Simulation summary

| Compound | Symmetry | System | Theory | Remark | Result | measured |
|---|---|---|---|---|---|---|
| InGaBi2 | R-3m | Cd substituting for In, 1 in 7 | r²SCAN | - | mean density of states in a window of roughly ±0.4 eV centred on E_F 0.538 states/eV per atom | - |
| W₂MoS₄Se₂ | - | freestanding sheet | revTPSS | - | CBM effective mass 0.45 m₀ | - |
| In₂TeSe | P4/mmm | neutral V_Te center, 32-atom supercell, elemental reference states | GGA-PBE | - | energy of formation 0.8 eV | - |
| ThCu₂Ge₂ | - | (100)-oriented slab, about 8 Å thick, orientation given in the ordered crystal's axes, with nickel in place of the outermost copper | GGA-PBEsol | - | average nearest-neighbour interatomic distance 2.479 Å; thickness between the outermost atoms 6.687 Å; nearest-neighbor distance between a substituted site and the rest of the film 2.324 Å | - |
| Al3InP4 | P-43m | - | GGA-PBEsol | doubtful: it includes the strain energy of another functional's geometry | excess enthalpy over a mechanical mixture of F4̄3m InP and F4̄3m AlP 8.458 meV atom⁻¹ | - |
| bcc gold | - | (001) face, 5.0 Å thick | revPBE | - | mean density of states in a window of roughly ±0.2 eV centred on E_F 0.270 states/eV per atom | - |
| Pb₂HfTiO₆ | P4mm | - | GGA-PBEsol | - | unit cell dimension a 5.623 Å; lattice constant c 4.193 Å | - |
| La₄S₅O | Cm | - | MACE-MPA-0 (machine-learned potential) | - | Hill-averaged shear modulus G_H 21.40 GPa; E_Hill 57.28 GPa; ν_VRH 0.339; aggregate compressional wave velocity V_P 4.313 km/s; transverse wave speed c_T in a polycrystalline solid 2.130 km/s; Debye temperature (elastic) 241.0 K | - |
| indium(III) nitride | - | - | HSE | - | theoretical minimum vertical band gap 0.564 eV | band gap 0.7 eV (photoluminescence) |
| Al3GaN4 | P-43m | - | PET-OMat-S (machine-learned potential) | - | Hill-averaged shear modulus G_H 119.5 GPa; E_Hill 295.2 GPa; excess enthalpy over a mechanical mixture of F4̄3m GaN and F4̄3m AlN 0.399 meV atom⁻¹; ν_VRH 0.235; estimated Vickers hardness (empirical correlation) 18.04 GPa; aggregate compressional wave velocity V_P 9.376 km/s | - |
| GaAlO₃ | R3̄ | (112̄0) face, 4.9 Å thick | PBE+D3(BJ) | - | E_vac − E_CBM 4.9 eV | - |
| B1 silver(I) chloride | - | neutral V_Ag center, silver-rich, 32 atoms/cell | GGA-PBE | doubtful: it includes the strain energy of another functional's geometry | energy of formation 0.0 eV | - |
| tantala | Cmmm | (010) face, 19.7 Å thick | PET-OMAD-S (machine-learned potential) | - | surface energy per unit area 0.8 J/m2 | - |
| LiAgCl₂ | P4/mmm | (110) face, 10.7 Å thick | RPBE | - | ionization potential 4.9 eV | - |
| W₂MoSi₆ | C222 | Nb_Mo center, 1/4 substitution | GGA-PBEsol | - | ΔE_sub -0.3 eV | - |
| PtHgSn | F4̄3m | - | GGA-PBE | - | mean density of states in a window of roughly ±0.4 eV centred on E_F 0.427 states/eV per atom | - |
| CdCl2-type CoCl2 | R-3m | sheet, 4 layers | LAK | - | E_vac − E_CBM 5.3 eV | - |
| alpha-lithium aluminum oxide | - | (112̄0) face, 8.4 Å thick | GGA-PBE | doubtful: it includes the strain energy of another functional's geometry | surface energy per unit area 2.1 J/m2 | - |
| ε-Au₃In | - | (100) face, 7.2 Å thick | GGA-PBE | - | mean density of states in a window of roughly ±0.2 eV centred on E_F 0.428 states/eV per atom | - |
| Sr2PbO4-type cadmium orthostannate | - | - | GGA-PBE | - | enthalpy of formation -1.3 eV/atom | - |
| gallium(III) phosphide | - | (110) face, 11.6 Å thick | GGA-PBEsol | - | E_vac − E_CBM 4.3 eV | electron affinity 3.45 eV (single crystal, (110) face, cleaved surface, approximate preliminary value, photoemission) |
| iron trigallide | P4₂/mnm | (001) face, 16.2 Å thick | GGA-PBEsol | - | work function φ 4.5 eV | - |
| anti-CdCl2-type caesium oxide | - | (112̄0) face, 6.2 Å thick | GGA-PBEsol | - | ionization potential 2.4 eV | - |
| ZrSnSSe₃ | Cm | - | GGA-PBE | - | theoretical minimum vertical band gap 0.611 eV | - |